{"compound": "InLa2", "space_group": "I4/mmm", "method": "GGA-PBEsol", "resistivity times mean free path, ρλ (in the basal plane) [10⁻¹⁶ Ω m²]": 9.895, "resistivity times mean free path, ρλ (along c) [10⁻¹⁶ Ω m²]": 14.80}
{"compound": "CdV2O6", "space_group": "C2/m", "system": "on the lattice of ZnV2O6", "method": "PBEsol+U+D3(BJ)-ATM", "mean electronic relative permittivity": 4.791, "long-wavelength refractive index (mean over directions)": 2.189}
{"compound": "Sc6NiRu2Ir3", "space_group": "C2/m", "method": "HSE", "volume [Å³/atom]": 16}
{"compound": "α-PbO2-type GeO2", "method": "GGA-PBEsol", "mean electronic relative permittivity": 4.590, "long-wavelength refractive index (mean over directions)": 2.142, "expt.": "GeO2 (P42/mnm): electronic permittivity 4.1 (in the basal plane); GeO2 (phase not stated): refractive index 2.016 (at 589 nm, 6-coordinate polymorph)"}
{"compound": "CuSiSO2", "space_group": "Pmc21", "method": "rVV10", "bulk modulus [GPa]": 33}
{"compound": "HfTiMoCu", "space_group": "P4mm", "method": "PET-OMat-S (machine-learned potential)", "volume [Å³/atom]": 17}
{"compound": "TiWB2", "space_group": "Amm2", "method": "r²SCAN", "electron-phonon coupling constant λ": 0.192, "electrons' mean free path at 300 K [nm]": 18.01}
{"compound": "La2Ni2GeSi", "space_group": "P-6m2", "method": "HSE", "volume [Å³/atom]": 21}